First-principles data

According to LDA, orthorhombic Zn$_3$Hg$_2$SeTe$_4$(010) surface (space group Imm2, orthorhombic) (4.3 Å film) has a computed smallest direct gap of 1.089 eV.
At the r²SCAN level, a neutral Cd vacancy (V$_\text{Cd}$) in wurtzite CdTe (36-atom cell, Cd-rich) shows a formation energy of 2.97 eV.
According to GGA-PBE, O substituting for N (O$_\text{N}$) (next to 2 Hf, 2 Ti and 2 Zr) in tetragonal TiZrHf$_2$N$_4$ (space group I4/mmm, tetragonal) (1 in 16) (remark: doubtful: it includes the strain energy of another functional's geometry) has a substitution energy of -1.43 eV.
According to GGA-PBE, Ti substituting for vanadium (Ti$_\text{V}$) in tetragonal VO (space group I4/mmm, tetragonal) (1 in 16) has a spin polarisation near the Fermi level of -6.09 % and a largest spin moment on one atom of 2.202 μB.
At the PBEsol+D3(BJ) level, orthorhombic Zn$_3$MgO$_4$(010) surface (space group Amm2, orthorhombic) (7.9 Å film) shows an ionization potential of 5.92 eV.
In the lab, bulk AgCl (Fm-3m) shows a band gap of 3.0 eV. According to HSE06@PBE, hexagonal AgCl(10$\bar{1}$0) surface (space group P6$_3$mc, hexagonal) (7.3 Å film) has a computed band gap of 2.82 eV.
At the LDA level, a neutral Cd vacancy (V$_\text{Cd}$) in hexagonal Cd$_3$Sc (space group P6$_3$/mmc, hexagonal) (24-atom cell, Cd-rich) (remark: doubtful: it includes the strain energy of another functional's geometry) shows a formation energy of 1.55 eV.
Measurements on bulk RuSi (P213) find a band gap of 0.31 eV (activated resistivity). At the GGA-PBEsol level, CsCl-type RuSi(110) surface (space group Pm$\bar{3}$m, cubic) (10.3 Å film) shows a computed band gap of 0.00 eV.